DFT results

DFT-r2SCAN predicts that SnNiAu (space group P-62m, No. 189) (-0.8% biaxial strain in the (11-20) plane) has a lattice constant a of 7.379 Å, a lattice constant c of 3.177 Å, a density of 12.31 g/cm³, a mean distance to the nearest neighbour of 2.662 Å, a shortest distance from Sn to its first shell of neighbours of 2.604 Å and a longest distance from Sn to its first shell of neighbours of 3.177 Å.
HSE06+D3 predicts that LuHI2 (space group P6_3/mmc, No. 194) (-0.8% uniaxial strain along [11-20]) has a lattice constant a of 3.914 Å, a mean distance to the nearest neighbour of 2.655 Å, a shortest distance from I to its first shell of neighbours of 3.066 Å and a longest distance from I to its first shell of neighbours of 3.076 Å.
rVV10 predicts that C20H8N2S4 (space group P2_1, No. 4) (at 1.5 GPa) has a lattice constant a of 12.65 Å, a lattice constant b of 3.783 Å, a lattice constant c of 15.54 Å, a density of 1.809 g/cm³, a mean distance to the nearest neighbour of 1.282 Å and a shortest distance from S to its first shell of neighbours of 1.736 Å. Measurements on C20H8N2S4 (P21) find a = 12.581 Å (single crystal, 298 K, single-crystal X-ray diffraction, on the paper's own axes).
DFT-PBEsol predicts that Tl2LiMnH6 (space group P-3m1) (at 4 GPa) (remark: doubtful) has a lattice constant a of 4.885 Å and a lattice constant c of 4.886 Å.
DFT-r2SCAN gives Sn4Se3Te (space group Cmmm) (-2.4% biaxial strain in the (010) plane) a lattice constant a of 8.428 Å, a lattice constant b of 12.26 Å, a lattice constant c of 4.215 Å, a density of 6.402 g/cm³, a mean distance to the nearest neighbour of 2.963 Å and a shortest distance from Se to its first shell of neighbours of 2.910 Å.
DFT-r2SCAN gives Zn2Cd4MgTe7 (space group Imm2, No. 44) (+1% uniaxial strain along [100]) a lattice constant a of 4.569 Å, a lattice constant b of 4.526 Å, a lattice constant c of 44.90 Å, a density of 5.359 g/cm³, a mean distance to the nearest neighbour of 2.761 Å and a shortest distance from Zn to its first shell of neighbours of 2.684 Å.
DFT-HSE06 gives Zn2CdMg3S6 (space group Cm, No. 8) a lattice constant a of 14.65 Å, a lattice constant b of 3.974 Å, a lattice constant c of 9.473 Å, a density of 3.172 g/cm³, a mean distance to the nearest neighbour of 2.400 Å and a β of the conventional cell of 105.1 °.
DFT-r2SCAN predicts that Be2STe (space group I-42d, No. 122) has a lattice constant a of 5.266 Å, a lattice constant c of 10.49 Å, a density of 4.056 g/cm³ and a mean distance to the nearest neighbour of 2.216 Å.
r2SCAN+D3(BJ) predicts that Ti2PtS6 (space group C2/m) (at 6 GPa) has a lattice constant a of 14.44 Å, a lattice constant b of 3.391 Å, a lattice constant c of 6.675 Å, a density of 5.083 g/cm³ and a mean distance to the nearest neighbour of 2.382 Å.
DFT-r2SCAN gives MnCoPdAu6 (space group Cm) a lattice constant a of 8.949 Å, a lattice constant b of 4.032 Å, a lattice constant c of 8.570 Å, a density of 15.77 g/cm³, a mean distance to the nearest neighbour of 2.796 Å and a β of the conventional cell of 107.2 °.
DFT-PBEsol predicts that Co8MoWTi2 (space group P3m1, No. 156) has a lattice constant a of 4.638 Å, a lattice constant c of 7.546 Å, a density of 10.01 g/cm³, a mean distance to the nearest neighbour of 2.422 Å, a shortest distance from W to its first shell of neighbours of 2.685 Å and a longest distance from W to its first shell of neighbours of 2.823 Å.
DFT-r2SCAN gives CuInTe2 (copper indium ditelluride) (space group Pmn2_1, No. 31) (-3% biaxial strain in the (001) plane) a lattice constant a of 4.293 Å, a lattice constant b of 8.605 Å, a lattice constant c of 6.433 Å, a density of 6.059 g/cm³, a mean distance to the nearest neighbour of 2.610 Å and a shortest distance from Cu to its first shell of neighbours of 2.552 Å. When unstrained CuInTe2 (I-42d) is measured, the density is 6.02 g/cm³ (298 K).